Lattice constant c: theory against experiment

Na2Cs (P63/mmc)
- calculated, PBEsol: 12.7 Å
- expt.: 13.062 Å (hexagonal Laves-type, 223 K)

CeC3O6H3 (R3m)
- calculated, PBEsol: 4.05 Å
- expt.: 4.12 Å (296 K, diffraction)

KPrS2 (R-3m)
- calculated, PBEsol: 21.68 Å
- expt.: 21.892 Å (302 K, diffraction)

Na2Ti3Cl8 (R3m)
- calculated, r²SCAN: 20.31 Å
- expt.: 20.311 Å (diffraction)

1T-HfTe2 (P-3m1)
- calculated, PBEsol: 6.635 Å
- calculated, LDA: 6.51 Å
- calculated, optB86b-vdW: 6.695 Å
- calculated, r²SCANh: 6.996 Å
- calculated, PBE: 7.22 Å
- calculated, PBE0: 7.155 Å
- calculated, r²SCAN: 6.999 Å
- calculated, rVV10: 6.758 Å
- expt.: 6.651 Å (octahedral coordination)
- expt.: 6.66 Å (hexagonal)
- expt.: 6.658 Å

AgNO3 (R3c)
- calculated, PBEsol: 16.98 Å
- expt.: 16.58 Å (diffraction structure determination)

CsGa3 (I-4m2)
- calculated, PBE: 15.53 Å
- expt.: 15.829 Å (diffraction)
- expt.: 15.287 Å (Ga3Rb type)

YTiGe (I4/mmm)
- calculated, r²SCAN: 15.44 Å
- expt.: 15.258 Å (diffraction)

Y5Al3C4 (P4/mbm)
- calculated, r²SCAN: 3.513 Å
- expt.: 3.523 Å (single crystal, single-crystal diffraction)

YCo9Si4 (I4/mcm)
- calculated, PBE: 11.43 Å
- expt.: 11.487 Å (single crystal, 295 K, single-crystal X-ray diffraction)

CeRh2As2 (P4/nmm)
- calculated, PBE: 9.975 Å
- expt.: 9.865 Å (CaBe2Ge2-type tetragonal, 300 K, x-ray diffraction)
- expt.: 9.85 Å (CaBe2Ge2 type)
- expt.: 9.861 Å

Na2Mg(CO3)2 (R-3)
- calculated, revPBE: 17.08 Å
- calculated, PBE: 16.61 Å
- calculated, PBE0: 16.46 Å
- calculated, r²SCAN: 16.18 Å
- calculated, revPBE+D3: 16.36 Å
- calculated, PBEsol: 16.25 Å
- calculated, vdW-DF-cx: 16.34 Å
- calculated, LDA: 15.86 Å
- expt.: 16.388 Å (298 K, synchrotron powder XRD)
- expt.: 16.382 Å (single crystal, synchrotron single-crystal XRD)
- expt.: 16.422 Å (diffraction)
- expt.: 16.53 Å

Ti3Ag (P4/mmm)
- calculated, r²SCAN: 8.059 Å
- expt.: 3.95 Å (diffraction)

MgBe2P2 (P-3m1)
- calculated, HSE06: 6.198 Å
- calculated, PBEsol: 6.174 Å
- calculated, LDA: 6.129 Å
- calculated, r²SCAN: 6.197 Å
- expt.: 6.222 Å (Guinier X-ray powder diffraction)

Nb2CSb MAX phase
- calculated, r²SCAN: 12.87 Å
- expt.: 13.21 Å (powder, X-ray diffraction)

TbRu3B2 (P6/mmm)
- calculated, PBEsol: 2.983 Å
- expt.: 3.01 Å (diffraction)
- expt.: 3.014 Å (hexagonal CeCo3B2 type)